Calculated properties

Q: What does HSE06 give for monoclinic AlGaSb$_{2}$O$_{8}$ (P2, No. 3)?
A: The computed E$_{gap}$ is 3.7 eV.

Q: What does PBEsol give for ε-dititanium nitride (ε$_{biax}$ = -3% in the (110) plane) (remark: without LO-TO splitting)?
A: The highest phonon wavenumber at q = 0 (without LO–TO splitting) is 742 cm⁻¹.

Task: estimate the vdW-DF3-opt1 result for monoclinic In$_{2}$PbGeI$_{4}$Br$_{2}$ (Cm, No. 8).
Answer: average volume per atom 36 Å^3/atom

Q: What does SevenNet-l3i5 (machine-learned potential) give for hexagonal indium(III) oxide (P6$_{3}$/mmc, No. 194) (6 GPa)?
A: The average volume per atom is 13 Å^3/atom.
As measured, In2O3 (R-3c) at ambient pressure has a volume of 12.61 Å³/atom (diffraction).